We ran r2SCAN+rVV10, harmonic on OsTe2 (space group Pnnm, No. 58) (element: Te) and found that its lowest Γ-point optical phonon frequency (r2SCAN, negative if imaginary) is 97 cm-1, its highest zone-centre mode frequency from r²SCAN, neglecting LO–TO splitting is 233 cm-1, its minimum r2SCAN phonon frequency at cell-doubling zone-boundary points (negative if imaginary) is 61 cm-1, its most negative vibrational frequency with the r2SCAN meta-GGA (0 if all frequencies are real) is 0 cm-1, its highest phonon frequency calculated with r2SCAN is 243 cm-1 and its centre of gravity of the r²SCAN vibrational density of states is 160 cm-1.
We ran r2SCAN+rVV10, harmonic on Li3TlCl6 (space group C2/m, No. 12) and found that its lowest Γ-point optical phonon frequency (r2SCAN, negative if imaginary) is 84 cm-1, its highest zone-centre mode frequency from r²SCAN, neglecting LO–TO splitting is 332 cm-1, its minimum r2SCAN phonon frequency at cell-doubling zone-boundary points (negative if imaginary) is 37 cm-1, its most negative vibrational frequency with the r2SCAN meta-GGA (0 if all frequencies are real) is 0 cm-1, its highest phonon frequency calculated with r2SCAN is 391 cm-1 and its centre of gravity of the r²SCAN vibrational density of states is 173 cm-1.
We ran r2SCAN, harmonic on CuAlO2 (space group Fd-3m, No. 227) and found that its lowest Γ-point optical phonon frequency (r2SCAN, negative if imaginary) is -94 cm-1, its highest zone-centre mode frequency from r²SCAN, neglecting LO–TO splitting is 653 cm-1, its minimum r2SCAN phonon frequency at cell-doubling zone-boundary points (negative if imaginary) is -85 cm-1, its most negative vibrational frequency with the r2SCAN meta-GGA (0 if all frequencies are real) is -94 cm-1 and its highest phonon frequency calculated with r2SCAN is 695 cm-1. When CuAlO2 (delafossite, R-3m) is measured, the highest zone-centre phonon is 767 cm⁻¹ (powder, Raman spectroscopy).
When WNiB2 (space group Pnma, No. 62) (element: Ni) is calculated with r2SCAN, harmonic, the lowest Γ-point optical phonon frequency (r2SCAN, negative if imaginary) is 107 cm-1, the highest zone-centre mode frequency from r²SCAN, neglecting LO–TO splitting is 811 cm-1, the minimum r2SCAN phonon frequency at cell-doubling zone-boundary points (negative if imaginary) is 63 cm-1, the most negative vibrational frequency with the r2SCAN meta-GGA (0 if all frequencies are real) is 0 cm-1, the highest phonon frequency calculated with r2SCAN is 829 cm-1 and the centre of gravity of the r²SCAN vibrational density of states is 398 cm-1.